VIr2Ni2 intermetallic in C2/m was studied in DFT (PBEsol), where its bulk modulus equals 295 GPa.

Within MACE-MPA-0 (machine-learned potential), As2 B1 Ti6 in P-62m is found to have a bulk modulus of 167 GPa.

MnFe2Co3 in P4/mmm was studied in HSE06 hybrid DFT, where its bulk modulus equals 141 GPa.

Sc3Au2Zn3 intermetallic in P-62m was studied in PET-OMAD-S (machine-learned potential), where its bulk modulus equals 91 GPa.

Within PET-MAD-S 1.6 (machine-learned potential), Ba2SrAs2 (barium strontium arsenide) in P-3m1 is found to have a bulk modulus of 34 GPa.

Within PET-MAD-S 1.6 (machine-learned potential), NaCd2GaSe4 in I-42m is found to have a bulk modulus of 41 GPa.

Within DFT (PBEsol), Nb6RhNi intermetallic in Pm-3 is found to have a bulk modulus of 209 GPa.

Ba2Sr3LaCa6 intermetallic in I4mm was studied in DFT (PBEsol), where its bulk modulus equals 15 GPa.

Within DFT (PBEsol), KIrS2 in P-3m1 is found to have a bulk modulus of 78 GPa.

LuNbGe4 (lutetium niobium germanide) in Amm2 was studied in DFT (PBEsol) (remark: doubtful: it relaxed to a cell whose proportions differ from the given one's by over 8%), where its bulk modulus equals 109 GPa.

BaMg2AuZn intermetallic in I4mm was studied in PET-MAD-S 1.6 (machine-learned potential), where its bulk modulus equals 40 GPa.

wurtzite-derived Mg2PN3 was studied in r2SCAN meta-GGA, where its bulk modulus equals 166 GPa.

Experimentally, MoP2 (Cmc21) has a bulk modulus of 238 GPa (equation-of-state fit to compression data). Within MACE-MPA-0 (machine-learned potential), MoP2 (molybdenum phosphide) in C2/m is found to have a bulk modulus of 167 GPa.

BaIn2 intermetallic in Fd-3m was studied in SevenNet-0 (machine-learned potential), where its bulk modulus equals 29 GPa.

Sc2WMo intermetallic in P4mm was studied in PET-OMat-S (machine-learned potential), where its bulk modulus equals 95 GPa.

Within DFT-LDA, SrMg2Y in Fm-3m is found to have a bulk modulus of 33 GPa.

Within rVV10, Br1 Cl2 I1 N2 in P-1 is found to have a bulk modulus of 9 GPa.

Within DFT (PBEsol), La4Sc intermetallic in I4/m is found to have a bulk modulus of 31 GPa.

chalcopyrite ZnGeSb2 in I-42d was studied in DFT (PBEsol), where its bulk modulus equals 52 GPa.

NbRhCo2Ni2 in Imm2 was studied in DFT (PBEsol), where its bulk modulus equals 235 GPa.

SrCd2F6 in P-31m was studied in DFT (PBEsol), where its bulk modulus equals 60 GPa.

GeGaAsSe in P3m1 was studied in rev-vdW-DF2, where its bulk modulus equals 32 GPa.

C1 N1 Nb2 Zr2 in P2/m was studied in r2SCAN+D3(BJ), where its bulk modulus equals 196 GPa.

LaCuSb (lanthanum copper antimonide) in P63/mmc was studied in MACE-MPA-0 (machine-learned potential), where its bulk modulus equals 69 GPa.